Measurements on Ge0.25Si0.75 (diamond-type random alloy, Fd-3m) find a highest zone-centre phonon of 502 cm⁻¹ (film, 300 K, Raman scattering). We ran PBE on ordered Ge0.25Si0.75 (No. 31) (remark: without LO-TO splitting) and found that its ω_max(Γ) is 489 cm-1.

When CoNiGe4 (R-3m) is calculated with PET-OMat-S (machine-learned potential), the Hill-averaged shear modulus G_H is 33.19 GPa, the polycrystalline Young's modulus (Hill) is 91.37 GPa, the elastic stiffness constant C11 is 165.0 GPa, the elastic stiffness constant C12 is 101.5 GPa, the elastic stiffness constant C13 is 103.6 GPa and the elastic stiffness constant C33 is 162.0 GPa.

We ran PW91 on Al2AgNi (No. 160) (ε_biax = -3% in the (0001) plane) and found that its cell volume per atom is 14.4 Å³ per atom.

We ran PBE+D3(BJ) on ReMo3S8 (No. 187) (P = 1.5 GPa) and found that its density of states N(E) averaged over approximately E_F ± 0.4 eV is 0.247 states/eV per atom.

When cubic perovskite cesium cadmium fluoride (No. 221) (-2% uniaxial deformation along [110]) is calculated with PBEsol, the frequency of the lowest Γ-point optical mode (negative values denote imaginary frequencies) is 72.92 cm-1.

We ran HSE06 on MgCdSe2 (R3m) and found that its calculated smallest direct gap is 2.224 eV.

As measured, GaLi2 (Cmcm) has a formation enthalpy of -73.8 kJ/mol, or -0.255 eV per atom (by direct reaction calorimetry). When GaLi2 (No. 189) is calculated with PET-OMat-S (machine-learned potential), the heat of formation is -0.24 eV per atom.

We ran HSE06 on MnTe2 (Pa-3) and found that its net magnetization is 1.18 Bohr magnetons per atom.

We ran PBE on Cd3HgZn2Te6 (P3m1) and found that its a-axis length is 4.555 Å, its unit-cell parameter c is 22.57 Å, its ρ is 5.872 g/cm3, its average nearest-neighbor distance is 2.768 Å, its smallest first-neighbour distance of tellurium is 2.679 Å and its longest Te bond length in the first coordination shell is 2.861 Å.

We ran PBEsol on a sheet of HfSTe (+1.2% biaxial strain in its plane) and found that its E_vac − E_F is 4.67 eV.

When Pb5C4Ge (R3m) is calculated with r2SCAN+SOC, the density of states N(E) averaged over approximately E_F ± 0.2 eV is 0.211 states/eV per atom.

When SbPF10 (No. 2) is calculated with PBE+D3(BJ), the electron effective mass is 1.25 m_0.

We ran PBE on titanium mononitride (TiN) (No. 225) (lattice parameters set to InN values) and found that its elastic stiffness constant C44 is 109.7 GPa.

When PdCoSi2 (No. 4) ((100) biaxial strain, ε_∥ = +3%, ε_⊥ = 0) is calculated with PBEsol, the density of states N(E) averaged over approximately E_F ± 0.2 eV is 0.462 states/eV per atom, the strain-induced change in total energy is 27.62 meV per atom and the mean biaxial stress (tension positive) is 11.16 GPa.

When AlGa2P3 (No. 119) (ε_biax = +0.75% in the (001) plane) is calculated with HSE06@PBE, the calculated band gap is 2.18 eV.

We ran PBE0@PBE on AlGa2B3P6 (No. 38) and found that its calculated band gap is 1.96 eV.